DFT results

formula & space group & case & theory & remark & result & measured \\
\hline
AgAuS & No. 46 & - & r²SCAN+D3(BJ) & - & computed direct band gap 1.143 eV & - \\
Li2GeTe3 & No. 44 & - & DFT (r2SCAN) & - & crystallographic density D_x 4.282 g/cm^3; average nearest-neighbor distance 2.625 angstrom; lattice parameter a 4.290 angstrom; cell length b 13.18 angstrom; length of lattice vector c 6.439 angstrom; average nearest-neighbor distance at the 4-coordinate Li site 2.742 angstrom & - \\
scandium phosphide & No. 194 & initially NiAs-type & DFT-PBEsol & - & formation enthalpy -1.44 eV/atom & ScP (Fm-3m): formation enthalpy -343 kJ/mol (298 K, Knudsen effusion at 1767-2209 K) \\
ScTiRuIn & No. 99 & - & DFT (r2SCAN) & - & crystallographic density D_x 7.092 g/cm^3; average nearest-neighbor distance 2.755 angstrom; lattice parameter a 3.158 angstrom; length of lattice vector c 7.246 angstrom; average nearest-neighbor distance at the 13-coordinate Ti site 2.927 angstrom & - \\
La2MnZnAs2S2 & P-4m2 & +1% biaxial strain in the (100) plane & AM05 & - & magnetic moment per atom 0.00 μB/atom & - \\
TiSnZrS3Se3 & No. 146 & - & SevenNet-l3i5+D3(BJ) (machine-learned potential) & - & compression modulus 37 GPa & - \\
CaGeSe2 & No. 227 & - & DFT (r2SCAN) & - & atomic volume 24.6 A^3/atom & - \\
Te2O2SeS & Pm & - & TASK & - & conduction-band effective mass 0.31 m0 & - \\
SnPd3Te6 & No. 160 & - & DFT (r2SCAN) & doubtful: it includes the strain energy of another functional's geometry & formation enthalpy -0.28 eV/atom & - \\
In6N4PAs & No. 156 & (0001)-plane biaxial strain: -1% & PET-OMAD-S (machine-learned potential) & - & atomic volume 18.6 A^3/atom & - \\
TaMoRuIr5 & No. 25 & - & DFT (LDA) & doubtful: it includes the strain energy of another functional's geometry & formation enthalpy -0.45 eV/atom & - \\
CrAl & No. 227 & (110)-plane biaxial strain: -1.5% & DFT (LDA) & - & maximum atom-resolved spin moment 0.000 μ_B; total energy per atom referenced to zero strain 4.448 meV per atom; mean biaxial stress (tension positive) -4.144 GPa & - \\
VTi2Si3C6 & No. 156 & pressurized to 8 GPa & hybrid DFT (HSE06) & - & electronic density of states near the Fermi level (within about 0.4 eV) 0.176 states/eV per atom & - \\
SrCa2Pt9 & No. 166 & - & MACE-MPA-0 (machine-learned potential) & - & atomic volume 19.0 A^3/atom & - \\
sulvanite copper niobium sulfide & No. 215 & - & GW (G0W0@HSE06) & - & computed direct band gap 3.302 eV & - \\
NbAl4 & No. 87 & - & PET-MAD-S 1.6 (machine-learned potential) & - & lowest q = 0 optical phonon frequency ν_opt (minus sign if imaginary) 188.5 cm-1 & - \\